We ran SevenNet-0 (machine-learned potential) on tetragonal TiCoIrSn (I-4m2) (remark: doubtful: it relaxed to a cell whose proportions differ from the given one's by over 8%) and found that its elastic stiffness coefficient c44 is 34.01 GPa, its ν_H is 0.450, its v_L (polycrystal) is 4.227 km/s, its polycrystalline shear wave velocity is 1.280 km/s and its Debye temperature Θ_D from the average sound velocity is 174.8 K.

When hexagonal KBeP (P-6m2) is calculated with PET-MAD-S 1.6+D3(BJ) (machine-learned potential), the elastic stiffness coefficient c44 is 20.62 GPa, the ν_H is 0.201, the v_L (polycrystal) is 6.768 km/s, the polycrystalline shear wave velocity is 4.140 km/s and the Debye temperature Θ_D from the average sound velocity is 499.1 K.

When kesterite Ag2ZnSnTe4 is calculated with PET-OMat-S (machine-learned potential), the elastic stiffness coefficient c44 is 20.00 GPa, the ν_H is 0.333, the v_L (polycrystal) is 3.148 km/s, the polycrystalline shear wave velocity is 1.575 km/s and the Debye temperature Θ_D from the average sound velocity is 163.7 K.

When hexagonal SrAl2As2 (P63/mmc) is calculated with PET-OMAD-S (machine-learned potential), the elastic stiffness coefficient c44 is 40.13 GPa, the ν_H is 0.216, the v_L (polycrystal) is 5.242 km/s, the polycrystalline shear wave velocity is 3.156 km/s and the Debye temperature Θ_D from the average sound velocity is 358.4 K.

When hexagonal TiCoGe (P63/mmc) is calculated with PET-OMat-S (machine-learned potential), the elastic stiffness coefficient c44 is 42.33 GPa, the ν_H is 0.351, the v_L (polycrystal) is 5.575 km/s, the polycrystalline shear wave velocity is 2.674 km/s and the Debye temperature Θ_D from the average sound velocity is 375.5 K.

When tetragonal BeCu2SnS4 (I-42m) is calculated with PBEsol, the elastic stiffness coefficient c44 is 46.98 GPa, the ν_H is 0.317, the v_L (polycrystal) is 5.436 km/s, the polycrystalline shear wave velocity is 2.811 km/s and the Debye temperature Θ_D from the average sound velocity is 357.8 K.

We ran PBEsol on cubic Ca6ZrS8 (Fm-3m) and found that its elastic stiffness coefficient c44 is 30.09 GPa, its ν_H is 0.227, its v_L (polycrystal) is 6.077 km/s, its polycrystalline shear wave velocity is 3.610 km/s and its Debye temperature Θ_D from the average sound velocity is 416.6 K.

We ran SevenNet-l3i5 (machine-learned potential) on tetragonal MgBePb2As4 (I-4) and found that its elastic stiffness coefficient c44 is 17.06 GPa, its ν_H is 0.390, its v_L (polycrystal) is 3.399 km/s, its polycrystalline shear wave velocity is 1.444 km/s and its Debye temperature Θ_D from the average sound velocity is 162.1 K.

When trigonal Ga2AlAsSb2 (P3m1) is calculated with HSE06, the elastic stiffness coefficient c44 is 32.44 GPa, the ν_H is 0.243, the calculated Vickers hardness (empirical relation) is 5.487 GPa, the v_L (polycrystal) is 4.646 km/s, the polycrystalline shear wave velocity is 2.708 km/s and the Debye temperature Θ_D from the average sound velocity is 297.8 K.

We ran MACE-MPA-0+D3(BJ) (machine-learned potential) on tetragonal Na2BaSnO4 (I-42m) and found that its elastic stiffness coefficient c44 is 23.27 GPa, its frequency of the highest optical mode at Γ in the computed cell is 601.6 cm^-1, its ν_H is 0.332, its v_L (polycrystal) is 4.421 km/s, its polycrystalline shear wave velocity is 2.218 km/s and its Debye temperature Θ_D from the average sound velocity is 292.6 K.

We ran PET-OMat-S (machine-learned potential) on MgGdPtGe2 (I-4m2) and found that its elastic stiffness coefficient c44 is 47.47 GPa, its ν_H is 0.295, its v_L (polycrystal) is 4.062 km/s, its polycrystalline shear wave velocity is 2.190 km/s and its Debye temperature Θ_D from the average sound velocity is 271.1 K.

We ran PET-OMAD-S (machine-learned potential) on hexagonal BaCuAs (P-6m2) and found that its elastic stiffness coefficient c44 is 25.64 GPa, its ν_H is 0.262, its v_L (polycrystal) is 3.911 km/s, its polycrystalline shear wave velocity is 2.222 km/s and its Debye temperature Θ_D from the average sound velocity is 253.8 K.

When rhombohedral Cu2SnSb (R-3m) is calculated with r²SCAN, the elastic stiffness coefficient c44 is 15.32 GPa.

We ran MACE-MPA-0 (machine-learned potential) on trigonal In3AlP2Sb2 (P3m1) and found that its elastic stiffness coefficient c44 is 18.80 GPa, its ν_H is 0.323, its calculated Vickers hardness (empirical relation) is 3.222 GPa, its v_L (polycrystal) is 4.144 km/s, its polycrystalline shear wave velocity is 2.121 km/s and its Debye temperature Θ_D from the average sound velocity is 228.6 K.

We ran GFN1-xTB (tight binding) on rhombohedral InGa4PAs4 (R3m) and found that its elastic stiffness coefficient c44 is 22.31 GPa, its ν_H is 0.306, its calculated Vickers hardness (empirical relation) is 4.070 GPa, its v_L (polycrystal) is 4.383 km/s, its polycrystalline shear wave velocity is 2.317 km/s and its Debye temperature Θ_D from the average sound velocity is 267.5 K.

We ran PET-OMat-S (machine-learned potential) on tetragonal Y2Zr2GeSi (P4mm) and found that its elastic stiffness coefficient c44 is 45.81 GPa, its ν_H is 0.294, its v_L (polycrystal) is 4.767 km/s, its polycrystalline shear wave velocity is 2.575 km/s and its Debye temperature Θ_D from the average sound velocity is 301.3 K.

When trigonal ordered Mg0.25Hg0.75S (P3m1) is calculated with PET-OMat-S (machine-learned potential), the elastic stiffness coefficient c44 is 15.62 GPa, the ν_H is 0.349, the v_L (polycrystal) is 3.482 km/s, the polycrystalline shear wave velocity is 1.677 km/s and the Debye temperature Θ_D from the average sound velocity is 189.5 K.

We ran SevenNet-0 (machine-learned potential) on tetragonal Ru2PdSi2 (P4/mbm) and found that its elastic stiffness coefficient c44 is 40.79 GPa, its ν_H is 0.404, its v_L (polycrystal) is 5.337 km/s, its polycrystalline shear wave velocity is 2.142 km/s and its Debye temperature Θ_D from the average sound velocity is 302.9 K.

We ran PET-OMAD-S (machine-learned potential) on tetragonal Sr2CuAg (P4/mmm) and found that its elastic stiffness coefficient c44 is 16.96 GPa, its ν_H is 0.275, its v_L (polycrystal) is 3.175 km/s, its polycrystalline shear wave velocity is 1.770 km/s and its Debye temperature Θ_D from the average sound velocity is 196.1 K.

We ran MACE-MPA-0 (machine-learned potential) on tetragonal RbK2TeH (P4/mmm) and found that its elastic stiffness coefficient c44 is 9.12 GPa, its ν_H is 0.211, its v_L (polycrystal) is 3.402 km/s, its polycrystalline shear wave velocity is 2.058 km/s and its Debye temperature Θ_D from the average sound velocity is 213.2 K.

When HgMg4S2Te3 (R3m) is calculated with MACE-MPA-0 (machine-learned potential), the elastic stiffness coefficient c44 is 12.94 GPa, the ν_H is 0.342, the v_L (polycrystal) is 3.870 km/s, the polycrystalline shear wave velocity is 1.897 km/s and the Debye temperature Θ_D from the average sound velocity is 203.1 K.

When ZnInAlSe4 (I-4) is calculated with PET-OMAD-S (machine-learned potential), the elastic stiffness coefficient c44 is 30.46 GPa, the frequency of the highest optical mode at Γ in the computed cell is 357.9 cm^-1, the ν_H is 0.258, the v_L (polycrystal) is 3.622 km/s, the polycrystalline shear wave velocity is 2.068 km/s and the Debye temperature Θ_D from the average sound velocity is 233.3 K.

When CuTl2PSe2 (I-4m2) is calculated with PET-OMat-S (machine-learned potential), the elastic stiffness coefficient c44 is 29.39 GPa, the ν_H is 0.308, the v_L (polycrystal) is 3.307 km/s, the polycrystalline shear wave velocity is 1.742 km/s and the Debye temperature Θ_D from the average sound velocity is 192.7 K.

We ran PET-MAD-S 1.6 (machine-learned potential) on tetragonal Zr5Pt3 (P-4m2) and found that its elastic stiffness coefficient c44 is 18.72 GPa, its ν_H is 0.380, its v_L (polycrystal) is 3.945 km/s, its polycrystalline shear wave velocity is 1.738 km/s and its Debye temperature Θ_D from the average sound velocity is 218.2 K. In the lab, Zr5Pt3 (P63/mcm) shows a Debye temperature of 190 K (from the heat capacity, on a polycrystal).